Calculated properties

Fe4Ge5Si3 [#5] was studied in HSE06, where its mean atomic volume equals 15.4 Å^3/atom.
MoS4Te2W2 [#8] was studied in HSE06+D3, where its mean atomic volume equals 20.1 Å^3/atom.
the lanthanum rhodium nickel silicide LaRhNiSi2 [#129] was studied in MACE-MPA-0 (machine-learned potential), where its mean atomic volume equals 16.9 Å^3/atom.
the zirconium molybdenum tungsten nitride Zr6MoWN12 [#8] was studied in HSE06, where its mean atomic volume equals 12.3 Å^3/atom.
Within PET-OMAD-S+D3(BJ) (machine-learned potential), Cd2CsPbRbSe4 [#8] is found to have a mean atomic volume of 29.2 Å^3/atom.
Within r²SCAN+D4, CaPo [#225] is found to have a mean atomic volume of 34.6 Å^3/atom.
kotulskite (PdTe) [#194] was studied in r2SCAN, where its mean atomic volume equals 21.8 Å^3/atom. As measured, it has a volume of 21.17 Å³/atom (diffraction).
the Ti-Cr-Ir compound Ti2CrIr [#225] was studied in LAK (remark: doubtful), where its mean atomic volume equals 15.0 Å^3/atom.
the cobalt zirconium silicide Co2ZrSi2 [#139] was studied in MS-B86bl, where its mean atomic volume equals 13.3 Å^3/atom.
the Ca-Pt-Sn compound CaPtSn [#189] was studied in PET-OMat-S (machine-learned potential), where its mean atomic volume equals 22.6 Å^3/atom.
AsGa3InP3 [#6] was studied in MS2, where its mean atomic volume equals 22.4 Å^3/atom.
Within MEAM (force field), the Co-Pd compound Co5Pd3 [#38] is found to have a mean atomic volume of 12.6 Å^3/atom.
Within SevenNet-l3i5 (machine-learned potential), the Ir-Co compound IrCo2 [#12] is found to have a mean atomic volume of 12.4 Å^3/atom.
BaFeRhAs2 [I-4m2] was studied in PBEsol, where its mean atomic volume equals 19.9 Å^3/atom.
Within MACE-MPA-0 (machine-learned potential), BaMnRhP2 [I-4m2] is found to have a mean atomic volume of 19.9 Å^3/atom.
GaAl2B2N5 [Imm2] was studied in r2SCAN, where its mean atomic volume equals 8.6 Å^3/atom.